First-principles data

Crystal	Space group	System	Theory	Remark	ω_max(Γ) [cm^-1]	experiment
Cs2GeCl5I	I4mm	+0.75% biaxial strain in the (110) plane	DFT-r2SCAN	without LO-TO splitting	297	-
Mg6TiO8	#225	-0.75% uniaxial strain along [001]	DFT-PBEsol	without LO-TO splitting	651	-
ScTiP2	R-3m	at 15 GPa	DFT-PBEsol	without LO-TO splitting	445	-
GaAlS2Se	#8	-	DFT-PBEsol	without LO-TO splitting	487	-
ordered Ga0.6Al0.4P0.4Sb0.6	#160	on the lattice of Ga3Al2As2Sb3	DFT-r2SCAN	without LO-TO splitting	409	-
ordered In0.5Al0.5S	#9	-	PET-OMAD-S (machine-learned potential)	without LO-TO splitting	466	-
MnP-type PtSi	-	+6.75% shear strain between [010] and [100]	DFT-HSE06	without LO-TO splitting	428	-
scheelite-type ScVO4	#88	-	DFT-r2SCAN	without LO-TO splitting	839	highest zone-centre phonon 826.1 cm⁻¹ (powder, Raman)
niggliite (PtSn)	-	+1.5% biaxial strain in the (0001) plane, other dimensions held	DFT-HSE06	without LO-TO splitting	188	-
Rh3Pd3Zn3InGa2	#35	at 4 GPa	DFT-r2SCAN	without LO-TO splitting	245	-
Ba2CdWO6	#87	at 4 GPa	DFT-r2SCAN	without LO-TO splitting	855	Ba2CdWO6 (Fm-3m) at ambient pressure: highest zone-centre phonon 845 cm⁻¹ (powder, Raman)
Y2Cu3In	Cm	-	DFT-PBEsol	without LO-TO splitting	200	-
scheelite-type HfSiO4	#88	-	DFT-r2SCAN	without LO-TO splitting	900	HfSiO4 (I41/amd): highest zone-centre phonon 1018 cm⁻¹ (Raman spectroscopy)
CdN6	C2	-	DFT-r2SCAN	without LO-TO splitting	2185	-
ordered HgSe0.75Te0.25	#160	on the lattice of Cd4Se3Te	PET-OMat-S (machine-learned potential)	without LO-TO splitting	167	-
TaAg2Cu3	P4mm	-	DFT-HSE06	without LO-TO splitting	209	-